hybrid DFT (HSE06) run on monoclinic Ca₅As₄P₄(0 1 0) surface (No. 12), outermost layer Ca, subsurface CaAs₂, from the bulk band edges finished: ionization potential = 4.06 eV
r2SCAN+rVV10 with HSE06 band edges run on monoclinic platinum triiodide (PtI₃) (No. 15), Br on the I site, 8f site at (0.13, 0.43, 0.14), in equilibrium with the host's decomposition products finished: formation energy with Fermi level in mid gap = 0.65 eV
r2SCAN with HSE06 band edges run on monoclinic ScSe₂ (No. 12), Sb on the Se site, Wyckoff position 4i (0.46, 0, 0.79), at the chemical potential limit that most favours the defect (remark: further charges may be stable) finished: formation energy with Fermi level in mid gap = 2.37 eV
r2SCAN+rVV10 with HSE06 band edges run on rhombohedral InCdSbTe (No. 160), Te-on-Sb antisite defect, in the growth regime where the defect forms most readily finished: formation energy with Fermi level at valence band top (charge +1) = -0.32 eV, formation energy with Fermi level at valence band top (charge 0) = 0.49 eV
DFT (r2SCAN) run on D03 triiron silicide, phosphorus dissolved at low concentration (remark: it replaces Si) finished: heat of solution at saturation = 0.52 eV, change of volume = -1.6 Å³ per solute atom
r2SCAN+rVV10 run on ReO2F3 (P21/c), (10-4) surface, ending in OF (out of ReO2F2) over ReOF (out of ReO2F2) and F, from the bulk band edges finished: ionization potential = 9.51 eV
r2SCAN with HSE06 band edges run on α-Al2O3 (R-3c), O vacancy finished: zero phonon line (hole capture at charge 0) = 4.18 eV, relaxation energy (hole capture at charge 0) = 1.72 eV, mean phonon energy (hole capture at charge 0) = 71 meV, lower bound on the Huang Rhys factor (hole capture at charge 0) = 24.2, classical barrier to nonradiative capture (hole capture at charge 0) = 0.88 eV, emission peak if radiative (hole capture at charge 0) = 2.46 eV
hybrid DFT (HSE06) run on tetragonal ScBa₂O₃F (No. 107), Ba-on-Sc antisite defect (remark: further charges may be stable) finished: transition level above valence band (0/-1) = 1.03 eV, transition level below conduction band (0/-1) = 4.01 eV
r2SCAN+rVV10 run on orthorhombic SnSrBaSe₄(1 1 0) surface (No. 40), outermost layer Se, subsurface Se and Se finished: surface energy = 0.39 J/m²
hybrid DFT (HSE06) run on hafnium orthosilicate (HfSiO₄), vacancy-assisted diffusion of substitutional S on O sites, zircon-type, neutral (remark: At the highest saddle the closed shell isn't the lowest electronic state; this method missed its lab check) finished: migration barrier (in all three dimensions) = 4.29 eV
r2SCAN+rVV10 run on triclinic Nd(NH₂SO₃)₃·2H₂O (No. 2) (remark: 4f levels left out) finished: exfoliation energy = 30.7 meV/Å², exfoliation energy = 39 meV/atom, exfoliation energy without relaxing the layer = 38.5 meV/Å², layer ionisation energy = 7.09 eV
DFT (r2SCAN) run on cubic yttrium aluminum garnet (Y₃Al₅O₁₂) (No. 230), Cuᵢ migration, garnet, +2 charge state, unpaired electrons: 1 finished: migration barrier (along [1 -1 -1]) = 0.46 eV, upper bound on the migration barrier (in all three dimensions) = 0.66 eV
r2SCAN with HSE06 band edges run on Cu2CdSiTeSe3 (Cm), Al on Si's site finished: unpaired electrons (charge 0) = 1, unpaired electrons (charge -1) = 0.00
DFT (r2SCAN) run on SrAu2O4 (I41/a), (121) surface, ending in Au over O, from the bulk band edges finished: ionization potential = 6.10 eV
r2SCAN+rVV10 with HSE06 band edges run on tetragonal Ga₂CuAsTe₂ (No. 119), Nd on the Cu site (remark: further charges may be stable; 4f levels left out) finished: transition level above valence band (+2/+1) = 0.60 eV, transition level below conduction band (+2/+1) = 0.34 eV, transition level above valence band (+1/0) = 0.65 eV, transition level below conduction band (+1/0) = 0.29 eV
r2SCAN+rVV10 run on Y6RhTe2 (Pnma), (101) surface, ending in Y over half a plane of Y, Rh, Y, Te and Y finished: work function = 3.19 eV
DFT (r2SCAN) run on orthorhombic molybdenum(VI) oxide (MoO₃) (No. 33) finished: volume = 13.6 Å³ per atom [expt.: MoO3 (Pnma): volume 12.69 Å³/atom (diffraction)]
DFT (r2SCAN) run on ScAg4 (I4/m), (110) surface, ending in Ag over Ag and Sc finished: work function = 4.21 eV
r2SCAN+rVV10 with HSE06 band edges run on monoclinic silicon diselenide (SiSe₂) (No. 14), Si vacancy, atomic position 4e: 0.16, 0.15, 0.28 (remark: further charges may be stable) finished: unpaired electrons (charge 0) = 0.00, unpaired electrons (charge -1) = 1, unpaired electrons (charge -2) = 0.00
DFT (r2SCAN) run on orthorhombic Al₄BaS₇ (No. 31) finished: nearest neighbours (Al–S) = 2.21 Å, nearest neighbours (Ba–S) = 3.40 Å
DFT (r2SCAN) run on zinc-blende InP (F-43m), Se on P's site next to Zn on In's site finished: binding energy (positive if they attract) (Se_P(+1) + Zn_In(-1) → Se_P–Zn_In(0)) = 0.44 eV
r2SCAN+rVV10 with HSE06 band edges run on hexagonal MoW₂Se₆ (No. 187), W vacancy finished: zero phonon line (electron capture at charge 0) = 0.88 eV, relaxation energy (electron capture at charge 0) = 0.06 eV, emission peak if radiative (electron capture at charge 0) = 0.82 eV, emission width at 300 K (electron capture at charge 0) = 0.13 eV
r2SCAN with HSE06 band edges run on spinel ZnIn2O4 (Fd-3m), F on O's site, in the growth that favours it most finished: formation energy with Fermi level in mid gap = -1.31 eV
DFT (r2SCAN) run on LaInTeO6 (P-31c), (10-12) surface, ending in O over 2 O finished: filled surface states above valence top = 0.50 eV, empty surface states below conduction bottom = 0.52 eV, tensile surface stress averaged over directions = 1.0 N/m